Simulation summary

ZrMoC2 (R-3m) (at 9 GPa) was studied in PBE, where its unit-cell parameter a equals 3.156 angstrom, its c equals 15.51 angstrom, its calculated density equals 7.862 g/cm³ and its mean NN distance equals 2.213 angstrom.

Within PBEsol, tetragonal CaTl$_{2}$Si$_{2}$ (No. 99) is found to have a unit-cell parameter a of 4.485 angstrom, a c of 7.094 angstrom, a calculated density of 5.878 g/cm³, a mean NN distance of 2.831 angstrom, a shortest center-to-vertex distance in the Si coordination polyhedron of 2.742 angstrom and a longest Si–X distance (X = first-shell neighbor) of 3.230 angstrom.

Within PBEsol, rhombohedral Co$_{3}$PtNi$_{3}$ (No. 160) is found to have a unit-cell parameter a of 2.541 angstrom, a c of 42.45 angstrom, a calculated density of 11.50 g/cm³, a mean NN distance of 2.453 angstrom, a shortest center-to-vertex distance in the Ni coordination polyhedron of 2.431 angstrom and a longest Ni–X distance (X = first-shell neighbor) of 2.646 angstrom.

Experiment gives Cs2PtC2 (P-3m1) a = 5.63, c = 5.229 Å (diffraction). trigonal Cs$_{2}$PtC$_{2}$ (No. 164) was studied in r2SCAN, where its unit-cell parameter a equals 5.692 angstrom, its c equals 5.212 angstrom, its calculated density equals 5.505 g/cm³ and its mean NN distance equals 2.233 angstrom.

Within r2SCAN, tetragonal NbMoRu$_{6}$ (No. 123) is found to have a unit-cell parameter a of 3.853 angstrom, a c of 7.712 angstrom, a calculated density of 11.54 g/cm³, a mean NN distance of 2.700 angstrom, a shortest center-to-vertex distance in the Ru coordination polyhedron of 2.692 angstrom and a longest Ru–X distance (X = first-shell neighbor) of 2.760 angstrom.

tetragonal ordered SrTi$_{0.5}$Hf$_{0.5}$O$_{3}$ (No. 123) (at 4.5 GPa) was studied in PBE, where its unit-cell parameter a equals 4.020 angstrom, its c equals 7.974 angstrom, its calculated density equals 6.412 g/cm³, its mean NN distance equals 2.132 angstrom, its shortest center-to-vertex distance in the Sr coordination polyhedron equals 2.764 angstrom and its longest Sr–X distance (X = first-shell neighbor) equals 2.899 angstrom.

Within r2SCAN+D3(BJ), trigonal Bi$_{5}$SbSe$_{4}$Te$_{5}$ (No. 156) is found to have a unit-cell parameter a of 4.266 angstrom, a c of 30.27 angstrom, a calculated density of 7.383 g/cm³ and a mean NN distance of 2.991 angstrom.

tetragonal Ba$_{2}$SnTiO$_{6}$ (No. 123) (-1% biaxial strain parallel to (110)) was studied in PBEsol, where its unit-cell parameter a equals 4.049 angstrom, its c equals 7.995 angstrom, its calculated density equals 6.807 g/cm³, its mean NN distance equals 2.150 angstrom, its shortest center-to-vertex distance in the Ba coordination polyhedron equals 2.802 angstrom and its longest Ba–X distance (X = first-shell neighbor) equals 2.889 angstrom.

Experimentally, unstrained AlN (hexagonal, P63mc) has a density of 3.255 g/cm³ (298 K). Experimentally, unstrained AlN (rocksalt, Fm-3m) has a = 4.04 Å. cubic aluminum nitride (No. 225) (ε_[111] = +2%, uniaxial) was studied in PBEsol, where its unit-cell parameter a equals 4.078 angstrom, its calculated density equals 4.014 g/cm³, its mean NN distance equals 2.039 angstrom, its shortest center-to-vertex distance in the N coordination polyhedron equals 2.039 angstrom, its longest N–X distance (X = first-shell neighbor) equals 2.039 angstrom and its mean transverse strain ε$_{trans}$ equals -0.136 %.

orthorhombic ordered Cd$_{0.5}$Hg$_{0.5}$S$_{0.5}$Te$_{0.5}$ (No. 25) was studied in PBE, where its unit-cell parameter a equals 4.465 angstrom, its b equals 4.475 angstrom, its c equals 12.49 angstrom, its calculated density equals 6.288 g/cm³, its mean NN distance equals 2.701 angstrom and its shortest center-to-vertex distance in the S coordination polyhedron equals 2.602 angstrom.

Within PBE, a two-dimensional crystal of ordered W$_{0.5}$Mo$_{0.5}$Te$_{2}$ (uniaxial strain ε$_{xx}$ = +1.5%, x ∥ shortest lattice vector) is found to have a unit-cell parameter a of 3.601 angstrom, a b of 6.127 angstrom, a mean NN distance of 2.729 angstrom, a z$_{max}$ − z$_{min}$ of the atomic positions of 3.602 angstrom, a shortest center-to-vertex distance in the Te coordination polyhedron of 2.729 angstrom and a longest Te–X distance (X = first-shell neighbor) of 2.743 angstrom.

orthorhombic PbHg$_{2}$ZnTe$_{4}$ (No. 25) (+0.5% biaxial strain parallel to (001)) was studied in PBEsol, where its unit-cell parameter a equals 4.550 angstrom, its b equals 9.772 angstrom, its c equals 6.330 angstrom, its calculated density equals 6.987 g/cm³, its mean NN distance equals 2.758 angstrom and its shortest center-to-vertex distance in the Hg coordination polyhedron equals 2.807 angstrom.

In the lab, unstrained Nb2O5 (phase not stated) shows a density of 4.55 g/cm³. orthorhombic niobium(V) oxide (No. 25) (+0.8% biaxial strain parallel to (010)) was studied in PBEsol, where its unit-cell parameter a equals 3.838 angstrom, its b equals 7.277 angstrom, its c equals 6.234 angstrom, its calculated density equals 5.071 g/cm³, its mean NN distance equals 1.922 angstrom and its shortest center-to-vertex distance in the O coordination polyhedron equals 1.885 angstrom.

Within PBE, HoFeTl (Pnma) is found to have a unit-cell parameter a of 7.194 angstrom, a b of 4.257 angstrom and a c of 8.449 angstrom.

Within PBEsol, orthorhombic W$_{2}$CrMoO$_{12}$ (No. 44) (at 16 GPa) is found to have a unit-cell parameter a of 7.221 angstrom, a b of 7.238 angstrom, a c of 7.597 angstrom, a calculated density of 5.918 g/cm³, a mean NN distance of 1.754 angstrom and a shortest center-to-vertex distance in the Mo coordination polyhedron of 1.735 angstrom.

orthorhombic VTa$_{2}$NbC$_{4}$ (No. 25) was studied in r2SCAN, where its unit-cell parameter a equals 3.125 angstrom, its b equals 4.404 angstrom, its c equals 6.232 angstrom, its calculated density equals 10.72 g/cm³, its mean NN distance equals 2.180 angstrom and its shortest center-to-vertex distance in the C coordination polyhedron equals 2.162 angstrom.

tetragonal La$_{3}$Ti$_{2}$CoO$_{9}$ (No. 123) (at 16 GPa) was studied in LDA, where its unit-cell parameter a equals 3.779 angstrom, its c equals 11.13 angstrom, its calculated density equals 7.470 g/cm³, its mean NN distance equals 2.004 angstrom and its average Co-site bond length (6 nearest neighbors) equals 1.863 angstrom.

Within PBE, orthorhombic VNbS$_{4}$ (No. 65) is found to have a unit-cell parameter a of 8.305 angstrom, a b of 8.380 angstrom, a c of 3.315 angstrom, a calculated density of 3.917 g/cm³, a mean NN distance of 2.377 angstrom and a shortest center-to-vertex distance in the Nb coordination polyhedron of 2.420 angstrom.

hexagonal CoZn (No. 187) was studied in PBEsol, where its unit-cell parameter a equals 2.559 angstrom, its c equals 4.110 angstrom, its calculated density equals 8.857 g/cm³ and its mean NN distance equals 2.531 angstrom.

In3Al4P3As4 (R3m) (-0.8% uniaxial strain along [0001]) was studied in PBEsol, where its unit-cell parameter a equals 4.076 angstrom, its c equals 69.40 angstrom, its calculated density equals 4.215 g/cm³, its mean NN distance equals 2.450 angstrom, its shortest center-to-vertex distance in the P coordination polyhedron equals 2.347 angstrom and its longest P–X distance (X = first-shell neighbor) equals 2.545 angstrom.

As measured, unstrained Ag (Fm-3m) has a density of 10.524 g/cm³ (293 K, purest). As measured, unstrained Ag (P63/mmc) has a = 2.886, c = 10 Å (diffraction). 4H-silver (No. 194) (+1.2% biaxial strain parallel to (0001)) was studied in PBEsol, where its unit-cell parameter a equals 2.906 angstrom, its c equals 9.243 angstrom, its calculated density equals 10.60 g/cm³, its mean NN distance equals 2.856 angstrom, its shortest center-to-vertex distance in the Ag coordination polyhedron equals 2.856 angstrom and its longest Ag–X distance (X = first-shell neighbor) equals 2.906 angstrom.

tetragonal ordered Hf$_{0.5}$Zr$_{0.5}$O$_{2}$ (No. 115) was studied in PBE, where its unit-cell parameter a equals 3.605 angstrom, its c equals 5.262 angstrom, its calculated density equals 8.104 g/cm³, its mean NN distance equals 2.069 angstrom, its shortest center-to-vertex distance in the Hf coordination polyhedron equals 2.065 angstrom and its longest Hf–X distance (X = first-shell neighbor) equals 2.065 angstrom.

Within PBEsol, TlGaTe2 (P4/mmm) is found to have a unit-cell parameter a of 6.092 angstrom, a c of 3.098 angstrom, a calculated density of 7.645 g/cm³ and a mean NN distance of 3.098 angstrom.

Within rev-vdW-DF2, orthorhombic PbSiCSn (No. 25) (ε_[010] = -2%, uniaxial) is found to have a unit-cell parameter a of 3.127 angstrom, a b of 3.344 angstrom, a c of 8.547 angstrom, a calculated density of 6.800 g/cm³, a mean NN distance of 2.213 angstrom and a shortest center-to-vertex distance in the Si coordination polyhedron of 1.833 angstrom.

hexagonal Ca$_{5}$As$_{3}$H (No. 193) (-1% biaxial strain parallel to (0001)) was studied in PBEsol, where its unit-cell parameter a equals 8.308 angstrom, its c equals 6.580 angstrom, its calculated density equals 3.599 g/cm³, its mean NN distance equals 2.795 angstrom, its shortest center-to-vertex distance in the Ca coordination polyhedron equals 2.627 angstrom and its longest Ca–X distance (X = first-shell neighbor) equals 3.591 angstrom.

tetragonal Tl$_{2}$MnF$_{6}$ (No. 136) was studied in PBE+U, where its unit-cell parameter a equals 5.449 angstrom and its c equals 10.57 angstrom.

Within r2SCAN, hexagonal Hf$_{5}$ZrN$_{6}$ (No. 187) is found to have a unit-cell parameter a of 3.142 angstrom, a c of 16.28 angstrom, a calculated density of 12.74 g/cm³, a mean NN distance of 2.260 angstrom, a shortest center-to-vertex distance in the Hf coordination polyhedron of 2.251 angstrom and a longest Hf–X distance (X = first-shell neighbor) of 2.266 angstrom.

Within PBE, tetragonal ordered GeZr$_{0.5}$Ti$_{0.5}$O$_{3}$ (No. 123) (at 2 GPa) is found to have a unit-cell parameter a of 4.010 angstrom, a c of 7.935 angstrom, a calculated density of 4.949 g/cm³, a mean NN distance of 2.108 angstrom, a shortest center-to-vertex distance in the Ge coordination polyhedron of 2.704 angstrom and a longest Ge–X distance (X = first-shell neighbor) of 2.942 angstrom.

Experiment gives unstrained SrHfO3 (orthorhombic perovskite, Pnma) a density of 7.6 g/cm³. SrHfO3 (P4/mbm) (-3% biaxial strain in the (110) plane) was studied in PBEsol, where its unit-cell parameter a equals 5.683 angstrom, its c equals 4.017 angstrom, its calculated density equals 8.050 g/cm³, its mean NN distance equals 2.135 angstrom, its shortest center-to-vertex distance in the O coordination polyhedron equals 2.008 angstrom and its longest O–X distance (X = first-shell neighbor) equals 2.098 angstrom.

Within PBEsol, rhombohedral SrAg$_{4}$PSb (No. 160) is found to have a unit-cell parameter a of 4.549 angstrom, a c of 24.39 angstrom, a calculated density of 7.658 g/cm³ and a mean NN distance of 2.735 angstrom.

Within r2SCAN, orthorhombic ordered Hf$_{0.75}$Zr$_{0.25}$O$_{2}$ (No. 38) (ε_[001] = -1%, uniaxial) is found to have a unit-cell parameter a of 3.576 angstrom, a b of 7.149 angstrom, a c of 10.27 angstrom, a calculated density of 9.547 g/cm³, a mean NN distance of 2.060 angstrom and a shortest center-to-vertex distance in the Zr coordination polyhedron of 2.073 angstrom.

Within r2SCAN, monoclinic CoV$_{2}$Se$_{4}$ (No. 12) (ε_[100] = +1%, uniaxial) is found to have a unit-cell parameter a of 12.86 angstrom, a b of 3.379 angstrom, a c of 6.108 angstrom, a calculated density of 6.688 g/cm³, a mean NN distance of 2.420 angstrom and a shortest center-to-vertex distance in the Co coordination polyhedron of 2.407 angstrom.